Computed values

Compound; Symmetry; Case; Functional; Remark; Result; experimental value
FePt2; P-3m1; -; rVV10; -; "D(E) averaged from about 0.2 eV below to about 0.2 eV above E_F 0.828 states/eV per atom; average v_F 4.727 10⁵ m/s; spin polarization near the Fermi level -37.24 %; highest spin moment of any atom 2.997 Bohr magnetons"; -
double perovskite MgLa₂TiO₆; -; +1.5% shear, axes [010] and [100]; PET-OMat-S (machine-learned potential); -; "energy difference ΔE with respect to the unstrained lattice 0.636 meV atom⁻¹; σ_shear 1.104 GPa"; -
Mn₃SSe₂; No. 12; biaxially strained by +4.5% in the (010) plane; LDA; -; highest spin moment of any atom 3.965 Bohr magnetons; -
orthorhombic SiSe2; Ibam; +3% biaxial strain in the (100) plane; PBEsol+D3(BJ); -; hole conductivity effective mass (directional harmonic mean) 1.284 m_0; -
Al₄GaP₄Sb; No. 8; biaxially strained by -4.5% in the (001) plane; PBE; -; "distance from aluminum to the furthest atom in its first coordination sphere 2.621 Å; strain along the (001) plane normal 3.939 %"; -
BiMnO₃; No. 221; -; LDA; -; "spin polarization near the Fermi level 0.52 %; highest spin moment of any atom 3.626 Bohr magnetons"; BiMnO3 (monoclinic perovskite, C2): ordered moment 3.2 μB (for Mn, 20 K, neutron powder diffraction)
Pb₂BiVO₆; No. 123; -; PBE+U; not the ground state; net magnetization 0.10 μB per atom; -
TiZr₂S₆; No. 71; -; PBE; -; average volume per atom 19.6 A^3/atom; -
HfTaNb₂N₄; No. 156; -; rev-vdW-DF2; doubtful: it includes the strain energy of another functional's geometry; E_f -1.41 eV/atom; -
Ga₅AlN₄As₂; No. 156; -; PBEsol; -; E_f -0.26 eV/atom; -
ScAsSe₂Te; -; isolated sheet; PBE; -; theoretical minimum direct band gap 0.317 eV; -
Sr₂TiSnO₆; No. 225; -; AM05; -; E_f -2.73 eV/atom; -
Co₅PdO₈; No. 166; -; PBE+U; -; net magnetization 0.07 μB per atom; -
BaSrZr₂O₆; No. 123; pressure: 8 GPa; r2SCAN; -; theoretical band gap 3.83 eV; -
GaBAsSb; No. 156; -; r2SCAN; -; "D(E) averaged from about 0.2 eV below to about 0.2 eV above E_F 0.374 states/eV per atom; average v_F 8.916 10⁵ m/s"; -
EuH₂; No. 225; -; MACE-MPA-0 (machine-learned potential); -; average volume per atom 14.8 A^3/atom; EuH2 (Pnma): volume 14.20 Å³/atom (diffraction)
WO₃; No. 129; -; PBEsol; doubtful; hole conductivity effective mass (directional harmonic mean) 1.651 m_0; -
NaTl-type LiAl; -; pressure: 12 GPa; r2SCAN; -; "lattice parameter a 5.983 Å; density ρ 2.104 g/cm³; average distance from each atom to its closest neighbor 2.591 Å; shortest Al nearest-neighbour distance 2.591 Å; distance from aluminum to the furthest atom in its first coordination sphere 2.591 Å; volume change -15.51 %"; "LiAl (δ, cubic, Fd-3m) at ambient pressure: density 1.725 g/cm³; LiAl (δ, cubic, Fd-3m) at ambient pressure: a = 6.37 Å"
Zn₅HgTe₆; No. 156; -; SevenNet-0 (machine-learned potential); -; E_f -0.44 eV/atom; -
AlNbO₄; No. 115; -; r2SCAN; -; theoretical band gap 2.67 eV; -
Cd₂Pb₃Se₂Te₃; No. 8; -; r2SCAN; -; hole conductivity effective mass (directional harmonic mean) 0.642 m_0; -
NbP; No. 109; uniaxial [110] strain of -1.6%; PBEsol; -; average volume per atom 15.4 A^3/atom; -
ordered MoSe₀.₂₅Te₁.₇₅; No. 156; uniaxial [11̄00] strain of -0.5%; rev-vdW-DF2; -; average transverse strain 0.096 %; -
Y₄InN₅; No. 166; -; PBEsol; -; "density ρ 6.439 g/cm³; average distance from each atom to its closest neighbor 2.401 Å; lattice parameter a 3.424 Å; unit cell dimension c 41.17 Å; Y-site bond length averaged over the 6 nearest neighbours 2.414 Å"; -